Calculated properties

* Ru₅Pt in P6̄m2: MACE-MPA-0 (machine-learned potential) formation enthalpy 0.03 eV atom⁻¹
* Al₂AsPO₈ in I4̄: HSEsol computed E_gap 6.56 eV
* Sc₂Sb₂SeS₃Te₂, ultrathin sheet: LDA (remark: doubtful) electron affinity (EA) 4.96 eV
* Sn₂AsBr in Amm2: LDA (remark: doubtful) average DOS within approximately ±0.2 eV of the Fermi level 0.141 states/eV per atom
* Cu₂Al₃ in P3̄m1, +0.8% biaxial strain in the (0001) plane: r²SCAN average DOS within approximately ±0.2 eV of the Fermi level 0.217 states/eV per atom, strain energy per atom 1.687 meV/atom, average in-plane normal stress (+ tensile, − compressive) 2.244 GPa
* MoTiS₄ in P3̄m1, +3% biaxial strain in the (0001) plane, other dimensions held: GFN1-xTB (tight binding) (remark: doubtful: it relaxed to a cell whose proportions differ from the given one's by over 8%) average DOS within approximately ±0.4 eV of the Fermi level 0.500 states/eV per atom, strain energy per atom 17.53 meV/atom, average in-plane normal stress (+ tensile, − compressive) 4.898 GPa
* HfWTi₂Si₄ in Pm: WC average DOS within approximately ±0.2 eV of the Fermi level 0.548 states/eV per atom
* NaZnHCl2 in Pmmm: LDA (VWN) directionally averaged hole effective mass (harmonic mean) 1.219 mₑ
* ordered Si₂.₅Ge₀.₅P₄ in Pm: SevenNet-0 (machine-learned potential) formation enthalpy -0.02 eV atom⁻¹
* Ca₃ZnO₄ in R3̄m: PBE polycrystalline longitudinal sound velocity 6.497 km/s, transverse sound velocity v_t of the polycrystalline aggregate 3.123 km/s, elastic Debye temperature θ_D 443.9 K
* Nb₂CO in P6̄m2: PBE average DOS within approximately ±0.2 eV of the Fermi level 0.124 states/eV per atom
* Li₂TaNbO₆ in R3̄: PBEsol directionally averaged hole effective mass (harmonic mean) 1.681 mₑ
* vacancy-ordered double perovskite Rb₂SnCl₆, -3% uniaxial strain along [110]: AM05 strain energy per atom 1.610 meV/atom, uniaxial stress (tension positive) -0.601 GPa
* H₂InFeO₄ in Pm: PBEsol (remark: doubtful) directionally averaged hole effective mass (harmonic mean) 3.242 mₑ
* tetragonal SrTiO3 in I4/mcm, +1% uniaxial strain along [001]: LDA V/N 11.6 Å³/atom [measured: unstrained SrTiO3 (I4/mcm): volume 11.84 Å³/atom (diffraction)]
* ordered Ga₀.₁₂₅Al₀.₈₇₅P in R3m: LDA (remark: doubtful: it includes the strain energy of another functional's geometry) formation enthalpy -0.61 eV atom⁻¹
* BaSrTi2O6 in P4mm: WC conduction-band effective mass 0.57 mₑ
* In₂AlN₂Sb in Imm2: PBE average DOS within approximately ±0.2 eV of the Fermi level 0.234 states/eV per atom
* ordered InP₀.₂As₀.₈ in R3m, +1.12% shear strain between [11-20] and [1-100]: PBEsol average nearest-neighbor distance ⟨d_NN⟩ 2.605 Å, shortest As nearest-neighbour distance 2.623 Å, longest As bond length in the first coordination shell 2.637 Å
* TaGe in F4̄3m: PBE (remark: without LO-TO splitting) highest optical phonon frequency at Γ 234 cm⁻¹
* Hf₂ZrWN₄ in P2/m: optB86b-vdW average DOS within approximately ±0.2 eV of the Fermi level 0.295 states/eV per atom
* InS, ultrathin sheet: LDA conduction-band effective mass 0.23 mₑ
* RbFeF₄ in P4/mmm, +1% biaxial strain in the (001) plane: PET-OMat-S (machine-learned potential) V/N 17.3 Å³/atom [measured: unstrained RbFeF4 (Pbcm): volume 15.10 Å³/atom (diffraction)]
* MoC₂ in P6₂22: r²SCAN average DOS within approximately ±0.2 eV of the Fermi level 0.358 states/eV per atom
* Ba₂TiTaO₆ in P4/mmm: LDA average DOS within approximately ±0.2 eV of the Fermi level 0.209 states/eV per atom
* L12 Fe3Pt in Pm-3m: r²SCAN net spin moment 2.34 μB per atom [measured: saturation moment per atom 2.15 μB]
* Lu2Mn3Co4 in R-3m: PBE V/N 14.0 Å³/atom
* V2CSi in R-3m: vdW-DF-cx computed E_gap 0.00 eV
* Cs₄NBr in P4̄3m: HSE06 computed E_gap 0.00 eV
* HgZn₇S₆Se₂ in Cm: PBE cell parameter a 26.73 Å, unit-cell parameter b 3.935 Å, lattice parameter c 6.850 Å, ρ_calc 4.808 g/cc, average nearest-neighbor distance ⟨d_NN⟩ 2.384 Å, lattice angle β of the conventional cell 104.8 degrees
* Pd₃Ru₃GeSi₂ in P6̄: MACE-MPA-0 (machine-learned potential) elastic stiffness c44 107.2 GPa, polycrystalline Poisson's ratio ν (Hill average) 0.351, polycrystalline longitudinal sound velocity 5.248 km/s, transverse sound velocity v_t of the polycrystalline aggregate 2.517 km/s, elastic Debye temperature θ_D 347.5 K
* Sr₂TiNbO₆ in I4/m, +3% biaxial strain in the (001) plane, other dimensions held: PBE average DOS within approximately ±0.2 eV of the Fermi level 0.241 states/eV per atom, strain energy per atom 24.13 meV/atom, average in-plane normal stress (+ tensile, − compressive) 9.793 GPa